DFT results

| Crystal | Symmetry | Theory | Volume [Å³/atom] | experiment |
|---|---|---|---|---|
| Ag₄TeSe₅ | P-1, no. 2 | r²SCAN | 23.3 | - |
| LaZnTl | P6₃/mmc, no. 194 | r²SCAN | 26.2 | - |
| RuW₇S₁₆ | Amm2, no. 38 | rev-vdW-DF2 | 18.1 | - |
| K₂Hg₃Ge₂Se₈ | Aea2, no. 41 | r2SCAN+rVV10 | 28.7 | volume 28.50 Å³/atom (diffraction) |